DFT results

1. rock-salt InN: LAK mean atomic volume 13.0 A^3/atom; vs experiment: InN (P63mc): volume = 15.39 Å³/atom (diffraction)
2. Bi2InSb3Se9, ultrathin sheet: PET-MAD-S 1.6 (machine-learned potential) formation enthalpy -0.37 eV atom⁻¹